Se3Cl2 (P2_1/c) (uniaxially strained by +1.2% along [100]) was studied in SCAN, where its CBM effective mass equals 0.95 mₑ.
Within AM05, In2GaBAs4 (I-4) (under biaxial strain of +2% in the (100) plane) is found to have a harmonic average of the effective mass of holes over crystal directions of 0.064 mₑ.
Within DFT-LDA, barium zirconium titanium oxide (Ba2ZrTiO6) (Fm-3m) is found to have a theoretical energy band gap of 2.40 eV. When Ba2ZrTiO6 (alloy, Pm-3m) is measured, the band gap is 3.3 eV (diffuse reflectance).
the Mn-Fe-Ni compound MnFeNi (P3m1) was studied in GGA-PBEsol, where its D(E) averaged from about 0.2 eV below to about 0.2 eV above E_F equals 1.284 states/eV per atom and its ⟨v_F⟩ equals 2.791 10⁵ m/s.